DFT results

rhombohedral Fe4LaSi3O12 [R-3] was studied in r2SCAN+U, where its heat of formation equals -2.42 eV atom⁻¹. tetragonal NiCu3S4 [I-42m] was studied in r²SCAN (remark: the magnetic order is undecided), where its magnetic moment equals 0.19 μB per atom. tetragonal Ni2ZnO4 [I4_1/amd] was studied in GGA-PBE, where its magnetic moment equals 0.29 μB per atom. Within r2SCAN+U, rhombohedral NiHgF6 [R-3] is found to have a mass density of 6.16 g/cc and an energy relative to competing phases of -43 meV/atom. Within GGA-PBE, orthorhombic WS2 [Pma2] is found to have an atomic volume of 22.9 Å³ per atom. Experiment gives WS2 (R3m) a volume of 17.74 Å³/atom (diffraction). rhombohedral LuGeSe3 [R-3] (gap: HSE06, wavelength: 589, thickness: 500) was studied in r2SCAN+rVV10 with independent particles and HSE06's gap, where its ε∞ (IPA) equals 7.20. tetragonal Tl4CsF5 [I-4] was studied in r²SCAN, where its mass density equals 7.50 g/cc. tetragonal TiCr2O6 [P4_2/mnm] was studied in GGA-PBE, where its largest atom-resolved magnetic moment equals 1.69 μB, its spontaneous magnetization equals 0.52 T, its absolute value of the spin polarization at EF equals 100 % and its energy gain of the FM state over the most stable alternative spin configuration equals 54 meV per magnetic atom. Within r²SCAN, triclinic VMnO3 [P1] is found to have a mass density of 5.04 g/cc and a cohesive energy per atom of 5.65 eV atom⁻¹. orthorhombic IrLuB4 [Cmmm] was studied in r²SCAN, where its bulk modulus B0 equals 244 GPa. Within r²SCAN, monoclinic Co3S4 [C2/m] is found to have a mass density of 4.97 g/cc, an energy relative to competing phases of 65 meV/atom and a cohesive energy per atom of 4.19 eV atom⁻¹. When Co3S4 (linnaeite, spinel type, Fd-3m) is measured, the density is 4.8772 g/cm³ (298 K, X-ray diffraction). Within HSE, tetragonal LaKTe4 [P4/nbm] is found to have a calculated direct band gap of 1.85 eV.